First-principles data

formula & space group & case & method & remark & volume [Å³/atom] & lab value \\
\hline
MoPt5Cu4 & P4/mmm & - & EAM (force field) & - & 13 & - \\
C4H2N4S4 & C2/c & - & PET-OMat-S+D3(BJ) (machine-learned potential) & - & 14 & volume = 15.05 Å³/atom (291 K, diffraction) \\
Ni2Cu4SnBi7 & Pm & - & MACE-MPA-0 (machine-learned potential) & - & 23 & - \\
AlZn2SbO6 & R3 & - & r²SCAN & - & 10 & - \\
PoAsBr & P3m1 & - & r2SCAN+rVV10 & - & 29 & - \\
AgCuF3 & Pm-3m & - & r²SCAN & doubtful & 12 & - \\
CdAl4Sb4Se & R3m & uniaxial strain ∥ [11-20]: -2.4% & r²SCAN & - & 29 & - \\
BaMgAg2Al & I-4m2 & uniaxial strain ∥ [110]: -1% & GGA-PBEsol & - & 24 & - \\
Ta5Fe4Co & P4/mmm & - & PET-OMat-S (machine-learned potential) & - & 14 & - \\
Li2HgGeTe2S2 & C2 & - & GGA-PBEsol & - & 25 & - \\
MnRu2PtNi4 & P4/mmm & - & LDA & - & 12 & - \\
AlB2-type CrB2 & - & +1.5% equibiaxial strain in (0001) & LDA & - & 7 & unstrained CrB2 (P6/mmm): volume = 7.82 Å³/atom (diffraction) \\